First-principles data

According to r2SCAN, In₄AlPAs₄ (No. 8) (biaxially strained by +2% in the (001) plane) has a unit cell dimension a of 14.30 Å, a b-axis length of 4.303 Å, a length of lattice vector c of 10.34 Å, a volumetric mass density of 4.981 g/cc, an average nearest-neighbor distance of 2.565 Å and a minimum distance from P to its nearest neighbors of 2.473 Å.
At the rev-vdW-DF2 level, ordered WSe₀.₂₅Te₁.₇₅ (No. 6) (+2.4% uniaxial deformation along [100]) shows an average electron effective mass of 0.66 m₀.
According to rev-vdW-DF2, Ti₂SnSe₆ (No. 12) has a density of states N(E) averaged over approximately E_F ± 0.2 eV of 0.341 states/eV per atom.
According to G0W0+BSE, PbN₃Br (No. 11) has a binding energy of the lowest zero-momentum exciton of 0.773 eV, a spectral position of the lowest-energy bright exciton of 3.743 eV, a lowest photon energy hν with α ≥ 10 μm⁻¹ of 3.612 eV, a spectral reflectance at 589 nm of 17.94 % and a n at 589 nm of 2.470.
At the r2SCAN level, Hf4Ru3Zn (P4/mmm) shows a volumetric mass density of 13.17 g/cc, an average nearest-neighbor distance of 2.798 Å, a unit cell dimension a of 3.235 Å, a length of lattice vector c of 13.04 Å and a ⟨d_NN⟩ (Ru site, 8-fold coordination) of 2.799 Å.
At the r2SCAN level, an isolated sheet of NbMoS₄ (+2% in-plane biaxial strain) shows a calculated VBM–CBM gap of 0.00 eV.
At the r2SCAN level, Ni7AlGe2 (I4/mmm) shows a unit cell dimension a of 3.688 Å, a length of lattice vector c of 18.03 Å, a volumetric mass density of 7.897 g/cc, an average nearest-neighbor distance of 2.357 Å, a minimum distance from Al to its nearest neighbors of 2.478 Å and a maximum first-shell Al–neighbour separation r_max of 2.608 Å.
At the PBEsol level, Rb3KZn2Pb2 (Pm) shows a Debye temperature (elastic) of 116.2 K.
According to HISS, MgLa₃O (No. 47) has a Debye temperature (elastic) of 247.5 K.
At the HSE06 level, SrCaZr₃O₈ (No. 8) shows a V/N of 14.8 A^3/atom.
According to PBEsol, GaAl3P3As (Pm) has a calculated VBM–CBM gap of 1.21 eV.
At the r2SCAN level, Sr₂CoIn₂O₆ (No. 12) shows a ⟨d_NN⟩ (In site, 3-fold coordination) of 2.009 Å.
At the PBEsol level, Pd3Sn (Fm-3m) shows a formation enthalpy of -0.48 eV/atom.
According to HSEsol, C18H14O2S2 (P-1) (at 4 GPa) (remark: doubtful) has an orientationally averaged effective hole mass (harmonic average) of 1.218 m₀.
At the PBEsol level, SrFeAlSe₄ (No. 125) (external pressure of 3 GPa) shows a density of states N(E) averaged over approximately E_F ± 0.4 eV of 0.454 states/eV per atom, a spin polarization near the Fermi level of -14.46 %, a largest single-site spin moment (m_max) of 3.350 μB, a MAE (positive for easy axis) of -0.169 meV atom⁻¹, a magnetocrystalline anisotropy energy density (positive for an easy axis) of -1.148 MJ/m³ and an orbital part of the moment on the most strongly magnetic element of 0.068 μB.
According to TM, Mo₂VSnSe₈ (No. 156) (remark: doubtful: it includes the strain energy of another functional's geometry) has a formation enthalpy of -0.46 eV/atom.
Measurements on C28H16S2 (P21/c) at ambient pressure find a volume of 10.14 Å³/atom (113 K, diffraction). At the HSE06+D3(BJ) level, C₂₈H₁₆S₂ (No. 14) (external pressure of 4.5 GPa) shows a V/N of 8.3 A^3/atom.
According to PET-OMat-S (machine-learned potential), Nb₅MoCo₄ (No. 123) (biaxially strained by -0.5% in the (001) plane) (remark: doubtful: it relaxed to a cell whose proportions differ from the given one's by over 8%) has a ΔE vs. the undeformed cell of 0.498 meV atom⁻¹ and a ⟨σ_∥⟩ (tension positive) of -1.073 GPa.
Experiment gives Ta3Pb (Pm-3n) a band gap of 0 eV (a metal, no gap). According to r2SCAN, Ta3Pb (I-42m) has a calculated VBM–CBM gap of 0.00 eV.
According to PBEsol+DMFT, Hf₃Nb₂O₁₀ (No. 166) has a largest paramagnetic-state d-shell local moment at long times of 0.925 μB and a max. d-shell μ_inst of 1.477 μB.
According to LDA+SOC, FeCo₄Pt (No. 191) has a density of states N(E) averaged over approximately E_F ± 0.2 eV of 0.898 states/eV per atom, a largest single-site spin moment (m_max) of 2.533 μB and a magnitude of the largest atomic orbital magnetic moment of 0.077 μB.
According to TASK, KZnCoH6 (P312) (at 5 GPa) has an average electron effective mass of 1.21 m₀.
According to rev-vdW-DF2, MnFe (No. 187) (ordering with P6̄m2 symmetry, 64% of pairs unlike) has a density of states N(E) averaged over approximately E_F ± 0.2 eV of 1.149 states/eV per atom, a spin polarization near the Fermi level of -22.43 % and a largest single-site spin moment (m_max) of 3.457 μB.
At the PBEsol level, H₄Hg₂N₂BrCl (No. 25) (under biaxial strain of +2.4% in the (001) plane, other dimensions fixed) shows a ΔE vs. the undeformed cell of 3.812 meV atom⁻¹ and a ⟨σ_∥⟩ (tension positive) of 1.778 GPa.